Computed values

PET-OMat-S (machine-learned potential) predicts that Sn3Si7 (R3m) (-2.4% biaxial strain in the (0001) plane) has an energy relative to the unstrained cell of 12.93 meV/atom and a mean in-plane stress, positive in tension of -3.631 GPa.
LAK gives CdMn2O4 (I41/a) (remark: not the ground state) a largest spin moment on one atom of 3.762 μB.
MACE-MPA-0 (machine-learned potential) gives LiIn (Pm3̄m) a formation energy of -0.29 eV per atom.
WC predicts that Cr3Si-type Nb₃Pt (at 6 gigapascals) has a density of states within about 0.2 eV of the Fermi level of 1.168 states/eV per atom.
PBE0 gives LaSc₃N₄ (Cmmm) a computed band gap of 1.38 eV.
PBEsol predicts that Hf₃ZrO₈ (Pmm2) (biaxially strained by +3% in the (010) plane) has a lattice constant a of 3.679 Å, a lattice constant b of 6.978 Å, a lattice constant c of 5.324 Å, a density of 9.170 g/cm³, a mean distance to the nearest neighbour of 2.050 Å and a shortest distance from Zr to its first shell of neighbours of 2.036 Å.
PET-OMat-S (machine-learned potential) gives TiMoN₂ (P6₃/mmc) (biaxially strained by -2% in the (0001) plane) an energy relative to the unstrained cell of 15.84 meV/atom and a mean in-plane stress, positive in tension of -13.67 GPa.
PBEsol gives Sn₂Ge₅Si (I4̄2m) (biaxially strained by +2% in the (001) plane) a strain normal to the (001) plane of -1.721 %.
PBE gives Ga₄P₃As (Amm2) (remark: doubtful) a mean electronic relative permittivity of 11.39 and a long-wavelength refractive index (mean over directions) of 3.376.
PBE gives InGaN2 (P3m1) a computed band gap of 0.36 eV. When In0.5Ga0.5N (alloy, wurtzite, P63mc) is measured, the band gap is 1.75 eV (film, 295 K, optical absorption).
r²SCAN gives TaSi₃C₂Ge₂ (P3m1) (at 12 gigapascals) a computed band gap of 0.00 eV.
PET-OMAD-S (machine-learned potential) gives Sn2GeSi (P3m1) (remark: without LO-TO splitting) a highest zone-center phonon of 326 cm⁻¹.
PBEsol gives an ultrathin sheet of GaSe (biaxial in-plane strain ε = +2.25%) a lowest optical phonon at the zone centre (negative if imaginary) of 55.02 cm⁻¹.
PBE gives Sc3AlO6 (R3) a computed band gap of 4.32 eV.
rVV10 predicts that BN (P6̄m2) has a computed smallest direct gap of 4.422 eV. Measurements on BN (hexagonal (layered), P63/mmc) find a smallest direct gap of 6.42 eV (film, 300 K, photocurrent excitation spectroscopy).
PBE gives Mo₃Ni₂Si (Fd3̄m) a formation energy of -0.24 eV per atom.